Computed values

[HSE06@PBE] orthorhombic tridymite (SiO2) (C2221): calculated minimum vertical band gap = 7.354 eV; vs observed: SiO2 (P42/mnm): optical gap = 8.75 eV (single crystal, 290 K, optical absorption threshold)
[PBE0] ordered Mg2Ge0.5Si0.5O4 (No. 216), in the unit cell of Mg4PbSiO8: calculated minimum vertical band gap = 5.694 eV